Calculated properties

| Crystal | Space group | Case | Theory | Remark | Result | experimental value |
|---|---|---|---|---|---|---|
| delta-niobium mononitride | - | - | HSE | - | calculated energy band gap 0.00 eV | band gap = 0 eV (a metal, no gap) |
| MgHg2Se3 | Cc | - | SevenNet-0 (machine-learned potential) | - | lowest zone-center optical phonon frequency (negative if imaginary) 20.88 cm⁻¹ | - |
| WC (tungsten monocarbide) | P4/nmm | +2.25% isotropic strain within the (100) plane | MN15-L | - | electronic density of states near the Fermi level (within about 0.2 eV) 0.455 states/eV per atom; mean Fermi velocity ⟨vF⟩ 7.552 10⁵ m/s | - |
| NbScBa2O6 | Amm2 | -3% isotropic strain within the (010) plane | GGA-PBEsol | doubtful | ε(0) 33.7 | unstrained NbScBa2O6 (phase not stated): static permittivity = 35.7 (ceramic, microwave) |
| Ag2SbGaTe4 | Ama2 | - | HSE | doubtful: it includes the strain energy of another functional's geometry | relative energy vs. Fmm2 ordering 28.11 meV per atom | - |
| ordered Ta8Al0.5Ga0.5 | C2/m | - | r²SCAN | - | electronic density of states near the Fermi level (within about 0.4 eV) 0.915 states/eV per atom | - |
| Sr3Mg3In2Ga | P-62m | - | PET-OMAD-S (machine-learned potential) | without LO-TO splitting | ω_max(Γ) 186 cm⁻¹ | - |
| Bi4Ti3O12 (BIT) | I4/mmm | at a pressure of 2.5 GPa | r²SCAN | - | mean atomic volume 12.4 Å³ per atom | Bi4Ti3O12 (Fmmm) at ambient pressure: volume = 12.97 Å³/atom (diffraction) |
| Al4Au3La2Ge | P-4m2 | uniaxial strain ε = -2% along [100] | HSE | - | electronic density of states near the Fermi level (within about 0.2 eV) 0.304 states/eV per atom; strain energy per atom 2.624 meV per atom; tension-positive uniaxial stress -2.174 GPa | - |
| Mn4WTa5 | P4/mmm | at a pressure of 12 GPa | optB88-vdW | - | electronic density of states near the Fermi level (within about 0.2 eV) 0.524 states/eV per atom | - |
| HfVS3Se | Pm | - | rVV10 | - | net spin moment 0.17 μB per atom | - |
| In5CuCo4 | P4/mmm | - | optB86b-vdW | doubtful: it includes the strain energy of another functional's geometry | formation energy 0.12 eV per atom | - |